Simulation summary

r2SCAN gives Ca4AlAsS4 (P3m1) a volume of 23 Å^3/atom.
r2SCAN+rVV10 predicts that NaPo (P63/mmc) has a volume of 34 Å^3/atom.
PBE gives Ga4V2Er (I4/mmm) a volume of 16 Å^3/atom. In the lab, it shows a volume of 16.22 Å³/atom (diffraction).
r2SCAN predicts that V2NaF6 (P4/nbm) has a volume of 13 Å^3/atom.
r2SCAN+rVV10 predicts that NbCu2LiSe4 (I-4) has a volume of 22 Å^3/atom.
PBE predicts that Mn3Co2NiP3 (Amm2) has a volume of 11 Å^3/atom.
r2SCAN+U+rVV10 gives potassium tetrachlorochromate(II) (Cmce) a volume of 27 Å^3/atom.
PBE gives KSbSiS4 (P21) a volume of 28 Å^3/atom.
r2SCAN gives CoYSi (P4/nmm) a volume of 17 Å^3/atom.
r2SCAN+U predicts that MnPdO3 (Fddd) has a volume of 12 Å^3/atom.
r2SCAN+rVV10 predicts that Cs3NbS4 (Pnma) has a volume of 35 Å^3/atom.
r2SCAN+U+rVV10 predicts that NaCrPO4 (P21/m) has a volume of 11 Å^3/atom.
r2SCAN gives Fe2Rb6Ge5As7 (Cm) a volume of 28 Å^3/atom.
r2SCAN predicts that Ba2Mn3As4 (Ibam) has a volume of 25 Å^3/atom.
r2SCAN+U gives CrCuF6 (P222_1) a volume of 11 Å^3/atom.
r2SCAN+rVV10 predicts that Ba3AgFeS5 (P-1) has a volume of 27 Å^3/atom.